Computed values

When CrPS4 (space group C2/m, monoclinic) is calculated with r2SCAN+rVV10, the VRH shear modulus G is 21.07 GPa, the E_Hill is 51.90 GPa, the max. atomic spin moment ms is 2.845 μB and the Poisson's ratio (Voigt–Reuss–Hill average) is 0.231. In experiments on it, the ordered moment is 2.8 μB (for Cr, give or take 0.1, at 3 K, by neutron diffraction, on a powder). We ran r2SCAN+SOC on a Cu-for-Au substitution (site 3 of 3) in Ca2Au4Ga3Sn (space group C222, orthorhombic) (1 in 12) (remark: doubtful: it includes the strain energy of another functional's geometry) and found that its substitutional energy is 0.65 eV. When Se substituting for S (site 1 of 2) in Sc4S3 (space group Cmmm) (1 in 12) is calculated with r²SCAN, the lattice parameter a is 7.250 Å, the lattice parameter b is 10.22 Å, the lattice parameter c is 3.650 Å, the average of the 6 shortest interatomic distances from the doping site is 2.676 Å and the per-atom volume change ΔV/V0 is 0.844 %. When a Sn-for-Al substitution in Heusler TiCu2Al (1 in 8) is calculated with r²SCAN, the lattice parameter a is 6.012 Å, the average of the 8 shortest interatomic distances from the doping site is 2.694 Å and the per-atom volume change ΔV/V0 is 1.551 %. We ran GGA-PBEsol on Bi3Sb5O14 (space group P1, triclinic) and found that its median optical transition energy E_med is 5.060 eV. We ran HSE on the (11-20) Mg2CdZn2Se5 surface (space group R3m, rhombohedral) (6.2 Å film) and found that its E_vac − E_CBM is 3.37 eV. We ran GGA-PBEsol on a film with its surfaces parallel to the (101) planes of Ca3W2N6 (about 8 Å thick (on the ordered crystal's own axes), with P for the outermost N) and found that its avg. NN distance rNN is 2.038 Å, its z_max − z_min of the atomic positions is 9.027 Å and its first-neighbor distance from a substitutional site to the film's host atoms is 2.349 Å. We ran GGA-PBEsol on the (100) beta-AgAlO2 surface (5.3 Å film) and found that its surface energy is 0.66 J/m2. When Mo substituting for In in thortveitite-type In2Ge2O7 (space group C2/m) (1 in 6) is calculated with GGA-PBEsol, the total magnetic moment per cell is 2.926 μB and the max. atomic spin moment ms is 1.666 μB. We ran r2SCAN+SOC on the (11-20) LaPtPdIn surface (space group R3m, rhombohedral) (4.6 Å film) and found that its work function is 3.82 eV. We ran r²SCAN on Zr substituting for Ag in Ag (space group Fm-3m) (1 in 27) (remark: doubtful) and found that its average DOS within approximately ±0.4 eV of the Fermi level is 0.386 states/eV per atom. When a neutral Al antisite on the Sb site (site 2 of 2) in Al4PAsSb2 (space group R3m, rhombohedral) (32-atom cell, from the pure elements) is calculated with r²SCAN (remark: doubtful), the formation energy E_f is 2.18 eV. We ran HSE06+D3(BJ) on a neutral Te-on-Ga antisite (site 4 of 4) in Ga4TeS3 (space group P3m1) (32-atom cell) (remark: doubtful) and found that its calculated largest spacing between adjacent energy levels near the Fermi level is 0.207 eV. When Ta5WMo6 (space group Immm, orthorhombic) is calculated with PET-OMat-S (machine-learned potential), the volume is 16.7 Å3/atom. When a S-for-O substitution (next to 1 Mn and 2 Ti) in TiMnO4 (space group P21/c, monoclinic) (1 in 24) is calculated with r2SCAN+rVV10, the substitutional energy is 4.71 eV. We ran r²SCAN on Y2Sc4Sn3O2 (space group I4/mmm, tetragonal) and found that its average DOS within approximately ±0.4 eV of the Fermi level is 0.508 states/eV per atom. When a free-standing 2D crystal of Zr3NbTe8 (space group R-3m, rhombohedral) (1 layer) is calculated with DFT-LDA (remark: doubtful), the work function is 4.96 eV. When the (100) HfTiNi2Si2 surface (space group Pmn21, orthorhombic) (5.5 Å film) is calculated with SevenNet-0 (machine-learned potential), the surface energy is 1.91 J/m2. When a neutral Be vacancy in RbBe2F5 (space group C2) (32-atom cell) is calculated with HISS, the calculated largest spacing between adjacent energy levels near the Fermi level is 6.394 eV and the calculated electronic gap between occupied and empty levels is 6.394 eV. When a Pd-for-Si substitution (site 3 of 3) in BaSi2 (space group Pnma, orthorhombic) (1 in 16) is calculated with mBEEF (remark: doubtful: it includes the strain energy of another functional's geometry), the substitutional energy is 0.76 eV. When a Cd-for-Zn substitution (11-fold site) in Ir2AuZn4 (space group Cmmm, orthorhombic) (1 in 16) is calculated with GGA-PBEsol, the substitutional energy is 0.62 eV. We ran HSE on YPdAuAg (space group I-4m2) and found that its average DOS within approximately ±0.4 eV of the Fermi level is 0.368 states/eV per atom. We ran GGA-PBEsol on BaSrCa2Cu2N2 (space group Amm2, orthorhombic) and found that its VRH shear modulus G is 27.09 GPa, its E_Hill is 67.89 GPa, its Γ-point frequency of the computational cell's topmost phonon branch is 407.3 cm⁻¹, its energy of mixing ΔE_mix (reference states: SrCaCuN and BaCaCuN, both in space group Cmcm) is 2.628 meV atom⁻¹, its Poisson's ratio (Voigt–Reuss–Hill average) is 0.253 and its longitudinal wave speed cL in a polycrystal is 4.304 km s⁻¹. When VCr4Al (space group P4/mmm, tetragonal) is calculated with SevenNet-l3i5 (machine-learned potential), the volume is 12.6 Å3/atom. We ran HISS on P substituting for N in K2N2F (space group P-1) (1 in 14) and found that its average DOS within approximately ±0.4 eV of the Fermi level is 0.160 states/eV per atom. We ran r2SCAN+D3(BJ) on CsKNaP (space group P-3m1) (remark: doubtful) and found that its orientationally averaged effective hole mass (harmonic average) is 1.306 mₑ. We ran HSE03 on the (11-20) SrHgSn surface (space group P63mc, hexagonal) (4.9 Å film) and found that its calculated smallest direct gap is 0.305 eV. We ran DFT-LDA on the (100) W3Al8 surface (space group C2/m, monoclinic) (4.5 Å film) and found that its average DOS within approximately ±0.2 eV of the Fermi level is 0.597 states/eV per atom. We ran r2SCAN+rVV10 on a neutral S interstitial in Rh3S8 (space group R-3) (33-atom cell) and found that its average DOS within approximately ±0.4 eV of the Fermi level is 0.357 states/eV per atom. We ran GGA-PBEsol on Pb2MgGeSe2S2 (space group C2, monoclinic) and found that its volume is 23.3 Å3/atom. When the (010) surface of Bi2AsS2 (space group C2/m) (4.0 Å film) is calculated with HISS, the IP is 5.52 eV. When a neutral missing Se atom (next to 1 Pt and 2 Te) in a sheet of PtTeSe4 (36-atom cell) is calculated with r²SCAN, the E_vac − E_CBM is 4.60 eV.